Simulation summary

Calculations on chiolite (Al₃Na₅F₁₄) with PET-OMat (a learned potential that was trained on PBE), at its own relaxed structure and not DFT's yield a ΔHf of -3.23 eV atom⁻¹. Experimentally, it has a formation enthalpy of -7580 kJ/mol (298 K, thermochemical tables).
Calculations on orthorhombic OsB2 (Pmmn) with r2SCAN+D4 yield a ΔHf of -0.24 eV atom⁻¹.
Calculations on B27 FeB with r2SCAN+rVV10 yield a ΔHf of -0.26 eV atom⁻¹. When it is measured, the formation enthalpy is -71.2 kJ/mol (powder, 298 K).
With RPBE, we obtain for SnTi₂C MAX phase a ΔHf of -0.68 eV atom⁻¹.
With LAK, we obtain for Cu2O(SO4) (C2/m) a ΔHf of -1.21 eV atom⁻¹. In experiments on it, the formation enthalpy is -927.6 kJ/mol (298 K).
With OFR2, we obtain for hexagonal Lu₅Si₃ (No. 193) a ΔHf of -0.73 eV atom⁻¹.
Calculations on CsCl-type ZnTm with AM05 yield a ΔHf of -0.34 eV atom⁻¹.
Calculations on γ-Ni₃₁Si₁₂ with r2SCANh yield a ΔHf of -0.47 eV atom⁻¹. As measured, Ni31Si12 (P321) has a formation enthalpy of -1850 kJ/mol, or -0.4459 eV/atom.
Calculations on rock-salt RbF (Fm-3m) with BEEF-vdW, with its ensemble's spread yield a ΔHf of -2.81 eV atom⁻¹. When it is measured, the formation enthalpy is -133.23 kcal/mol (298 K).
Calculations on buetschliite (K₂CaC₂O₆) with HSE06+D3 yield a ΔHf of -2.17 eV atom⁻¹.
Calculations on KAg2SbS3 (P-1) with optB88-vdW yield a ΔHf of -0.51 eV atom⁻¹.
Calculations on trigonal In₃Pd₂ (No. 164) with revPBE yield a ΔHf of -0.45 eV atom⁻¹. When it is measured, the formation enthalpy is -276.2 kJ/mol (powder, 320 K, liquid-tin solution calorimetry).
Calculations on 1T-ZrS₂ with r2SCAN-L yield a ΔHf of -1.75 eV atom⁻¹. In experiments on ZrS2 (P-3m1), the formation enthalpy is -573 kJ/mol (powder, assessed value from the OECD NEA thermochemical review).
With r2SCAN, we obtain for elpasolite BiAgCs₂Br₆ a ΔHf of -1.31 eV atom⁻¹.
Calculations on monoclinic ZnAs₂ (No. 14) with PBE0 yield a ΔHf of -0.23 eV atom⁻¹. Measurements on it find a formation enthalpy of -10 kcal/mol (298 K).
Calculations on TiAl3-type Pd₃Ta with PET-OMat (a learned potential that was trained on PBE), at its own relaxed structure and not DFT's yield a ΔHf of -0.48 eV atom⁻¹. Experiment gives it a formation enthalpy of -144.4 kJ/mol (direct synthesis calorimetry at 1473 K).